Simulation summary

* Al2CTe (space group R3m): PET-OMat-S (machine-learned potential) VRH shear modulus G 34.25 GPa, Young's modulus (Voigt–Reuss–Hill average) 86.05 GPa, C11 144.8 GPa, C12 30.20 GPa, C13 25.34 GPa, C33 91.15 GPa
* NbWO4 (space group Cmmm): PET-MAD-S 1.6 (machine-learned potential) VRH shear modulus G 106.3 GPa, Young's modulus (Voigt–Reuss–Hill average) 279.8 GPa
* wurtzite cadmium(II) selenide: PBE+D3 VRH shear modulus G 13.40 GPa, Young's modulus (Voigt–Reuss–Hill average) 36.92 GPa, C11 69.14 GPa, C12 44.08 GPa, C13 37.05 GPa [experimental value: shear modulus 15.3 GPa, Young's modulus 50 GPa, C11 74.1 GPa, C12 45.16 GPa (hexagonal, single crystal, 298 K), C13 38.9 GPa (hexagonal, single crystal, 298 K)]
* orthorhombic Ba2SiO4 (space group Pnma): PBEsol VRH shear modulus G 33.66 GPa, Young's modulus (Voigt–Reuss–Hill average) 88.34 GPa, polycrystalline Poisson's ratio ν (Hill average) 0.312, aggregate compressional wave velocity V_P 4.705 km/s, isotropic aggregate V_S 2.458 km/s
* Sb2SSeI2 (space group Pmn2_1, #31): PET-MAD-S 1.6+D3(BJ) (machine-learned potential) VRH shear modulus G 11.08 GPa, Young's modulus (Voigt–Reuss–Hill average) 28.17 GPa, polycrystalline Poisson's ratio ν (Hill average) 0.271
* α-GeTe (space group R3m): PBEsol VRH shear modulus G 34.44 GPa, Young's modulus (Voigt–Reuss–Hill average) 82.35 GPa, C11 108.5 GPa, C12 18.53 GPa, C13 26.47 GPa [experimental value: shear modulus 23.4 GPa (ultrasonic pulse-echo time of flight), Young's modulus 50.9 GPa (resonant ultrasound spectroscopy at room temperature)]
* B3 aluminum monophosphide: PBE VRH shear modulus G 47.19 GPa, Young's modulus (Voigt–Reuss–Hill average) 118.9 GPa, C11 125.6 GPa, C12 60.89 GPa, C44 60.77 GPa
* LiAl7 (space group P-6m2, #187): MACE-MPA-0 (machine-learned potential) VRH shear modulus G 16.42 GPa, Young's modulus (Voigt–Reuss–Hill average) 45.51 GPa, C11 99.21 GPa, C12 58.40 GPa, C13 45.42 GPa, C33 103.2 GPa
* HfNb3C4 (space group P-43m, #215): PET-OMAD-S (machine-learned potential) VRH shear modulus G 57.10 GPa, Young's modulus (Voigt–Reuss–Hill average) 155.9 GPa, C11 247.3 GPa, C12 165.9 GPa, C44 71.64 GPa, polycrystalline Poisson's ratio ν (Hill average) 0.365
* Mg5Se2Te3 (space group R3m, #160): PET-MAD-S 1.6 (machine-learned potential) VRH shear modulus G 14.98 GPa, Young's modulus (Voigt–Reuss–Hill average) 39.90 GPa, C11 63.51 GPa, C12 29.02 GPa, C13 25.11 GPa, C33 69.71 GPa
* diamond cubic elemental silicon: PBEsol VRH shear modulus G 61.22 GPa, Young's modulus (Voigt–Reuss–Hill average) 150.8 GPa, C11 156.2 GPa, C12 62.36 GPa, C44 73.18 GPa [experimental value: shear modulus 68.9 GPa, Young's modulus 160 GPa (300 K, nominal value), C11 165.7 GPa (cubic, single crystal), C12 64 GPa (cubic, single crystal, 298 K, adiabatic), C44 79.6 GPa (cubic, single crystal, 298 K)]
* InSc2N3 (space group P-3m1, #164), using the YSc2N3 cell parameters: PET-MAD-S 1.6+D3(BJ) (machine-learned potential) VRH shear modulus G 108.7 GPa, Young's modulus (Voigt–Reuss–Hill average) 264.5 GPa, C11 338.4 GPa, C12 76.15 GPa, C13 54.15 GPa, C33 356.3 GPa
* Hf2TiVO8 (space group Pm, #6): PET-OMat-S (machine-learned potential) VRH shear modulus G 23.60 GPa, Young's modulus (Voigt–Reuss–Hill average) 65.12 GPa
* 2H-SiGe: GFN1-xTB (tight binding) VRH shear modulus G 38.04 GPa, Young's modulus (Voigt–Reuss–Hill average) 97.74 GPa, structural energy difference relative to the Cm form 31.06 meV atom⁻¹
* 6R-calcium digermanide: MACE-MPA-0 (machine-learned potential) VRH shear modulus G 32.62 GPa, Young's modulus (Voigt–Reuss–Hill average) 81.74 GPa, C11 96.94 GPa, C12 29.02 GPa, C13 37.75 GPa, C33 93.37 GPa
* CdZnS2 (space group P3m1): PBEsol VRH shear modulus G 22.97 GPa, Young's modulus (Voigt–Reuss–Hill average) 61.88 GPa, C11 95.64 GPa, C12 51.44 GPa, C13 46.99 GPa
* CoRhAl6 (space group P-6m2): PET-OMat-S (machine-learned potential) VRH shear modulus G 50.25 GPa, Young's modulus (Voigt–Reuss–Hill average) 133.3 GPa, C11 209.5 GPa, C12 139.4 GPa, C13 50.44 GPa, C33 253.7 GPa
* Ba2ZrSnO6 (space group P4/mmm, #123): rigid-ion Morse (force field) VRH shear modulus G 99.10 GPa, Young's modulus (Voigt–Reuss–Hill average) 248.2 GPa, C11 325.0 GPa, C12 88.80 GPa, C13 90.37 GPa, C33 315.0 GPa
* WSeTe (space group P-6m2, #187): PBE+D3(BJ) VRH shear modulus G 44.19 GPa, Young's modulus (Voigt–Reuss–Hill average) 104.0 GPa, C11 173.7 GPa, C12 29.63 GPa, C13 14.30 GPa
* CoPt2NiAl4 (space group Pm, #6): SevenNet-0 (machine-learned potential) VRH shear modulus G 28.90 GPa, Young's modulus (Voigt–Reuss–Hill average) 80.30 GPa
* TaW2Mo (space group C2/m), C2/m order with 67% unlike pairs: PET-OMat-S (machine-learned potential) VRH shear modulus G 100.3 GPa, Young's modulus (Voigt–Reuss–Hill average) 266.4 GPa, frequency of the highest optical mode at Γ in the computed cell 241.5 cm-1, energy per atom referenced to the C2/m-ordered phase with 44% unlike pairs -7.776 meV atom⁻¹, polycrystalline Poisson's ratio ν (Hill average) 0.328, aggregate compressional wave velocity V_P 4.916 km/s
* Al2TeSe (space group P3m1, #156): MACE-MPA-0+D3(BJ) (machine-learned potential) VRH shear modulus G 15.36 GPa, Young's modulus (Voigt–Reuss–Hill average) 38.66 GPa, C11 67.47 GPa, C12 22.58 GPa, C13 13.26 GPa, C33 29.77 GPa
* Hg2SSe (space group R-3m, #166): MACE-MPA-0 (machine-learned potential) VRH shear modulus G 18.20 GPa, Young's modulus (Voigt–Reuss–Hill average) 49.57 GPa, C11 83.88 GPa, C12 47.81 GPa, C13 47.05 GPa, C33 87.21 GPa
* In6GaAlP8 (space group Pm, #6): PET-OMAD-S (machine-learned potential) VRH shear modulus G 32.62 GPa, Young's modulus (Voigt–Reuss–Hill average) 84.48 GPa
* LiNbMoO6 (space group R3, #146): PET-OMat-S (machine-learned potential) VRH shear modulus G 27.12 GPa, Young's modulus (Voigt–Reuss–Hill average) 70.80 GPa, C11 115.0 GPa, C12 18.16 GPa, C13 30.93 GPa, C33 167.2 GPa
* LiCrS2 (space group C2/m, #12): MACE-MPA-0 (machine-learned potential) VRH shear modulus G 38.39 GPa, Young's modulus (Voigt–Reuss–Hill average) 96.71 GPa, frequency of the highest optical mode at Γ in the computed cell 333.3 cm-1, polycrystalline Poisson's ratio ν (Hill average) 0.259, aggregate compressional wave velocity V_P 6.086 km/s, isotropic aggregate V_S 3.469 km/s
* titanium orthosilicate (space group F-43m, #216): PET-MAD-S 1.6 (machine-learned potential) VRH shear modulus G 25.22 GPa, Young's modulus (Voigt–Reuss–Hill average) 70.35 GPa, C11 132.4 GPa, C12 100.8 GPa, C44 34.52 GPa
* Sc3AlO6 (space group R3, #146): MACE-MPA-0 (machine-learned potential) VRH shear modulus G 89.81 GPa, Young's modulus (Voigt–Reuss–Hill average) 230.6 GPa, C11 320.7 GPa, C12 142.5 GPa, C13 104.3 GPa, C33 270.1 GPa
* Pt3HgO6 (space group Cmmm, #65): MACE-MPA-0 (machine-learned potential) VRH shear modulus G 60.47 GPa, Young's modulus (Voigt–Reuss–Hill average) 162.9 GPa, polycrystalline Poisson's ratio ν (Hill average) 0.347, aggregate compressional wave velocity V_P 4.683 km/s, isotropic aggregate V_S 2.266 km/s, elastic-constant Debye temperature T_D 327.3 K
* D022 titanium trialuminide: MACE-MPA-0 (machine-learned potential) VRH shear modulus G 86.32 GPa, Young's modulus (Voigt–Reuss–Hill average) 211.0 GPa, C11 199.5 GPa, C12 118.3 GPa, C13 64.46 GPa, C33 245.6 GPa [experimental value: shear modulus 93 GPa (tI8, polycrystal, average of single-crystal constants), Young's modulus 217 GPa, C11 217.7 GPa (tetragonal, single crystal), C12 57.7 GPa (tetragonal, single crystal), C13 45.5 GPa (tetragonal, single crystal), C33 217.5 GPa (tetragonal, single crystal)]
* NaLaMn2O6 (space group P4/mmm, #123): MACE-MPA-0 (machine-learned potential) (remark: not the ground state) VRH shear modulus G 78.15 GPa, Young's modulus (Voigt–Reuss–Hill average) 198.9 GPa, C11 268.0 GPa, C12 87.17 GPa, C13 91.65 GPa, C33 235.8 GPa
* Zn5S3SeTe (space group R3m, #160): PET-OMat-S (machine-learned potential) VRH shear modulus G 28.00 GPa, Young's modulus (Voigt–Reuss–Hill average) 72.35 GPa, C11 99.48 GPa, C12 36.53 GPa, C13 34.33 GPa, C33 113.1 GPa